Simulation summary

Task: estimate the optB88-vdW result for KAl3(SO4)2(OH)6 in R-3m.
Answer: lattice constant a 7.026 Å and lattice constant c 17.183 Å
As measured, KAl3(SO4)2(OH)6 (R-3m) has a = 6.982, c = 17.32 Å (alunite).

Task: estimate the r2SCAN0 result for triclinic cupric tungstate.
Answer: lattice constant a 4.705 Å, lattice constant b 4.847 Å, lattice constant c 5.825 Å, cell angle α 88.27 degrees, cell angle β 82.41 degrees and cell angle γ 87.27 degrees
Measurements on it find a = 4.709, b = 5.845, c = 4.884 Å (triclinic cuproscheelite, powder x-ray diffraction, on the paper's own axes).

Task: estimate the r2SCAN0 result for GaF3 in R-3c.
Answer: lattice constant a 4.950 Å and lattice constant c 12.999 Å
Experimentally, it has a = 5, c = 12.97 Å (VF3 type).

Q: What does optB86b-vdW give for NaCaB5O6(OH)6·5H2O in P-1?
A: The lattice constant a is 6.594 Å, the lattice constant b is 8.704 Å, the lattice constant c is 12.764 Å, the cell angle α is 105.29 degrees, the cell angle β is 90.49 degrees and the cell angle γ is 108.26 degrees.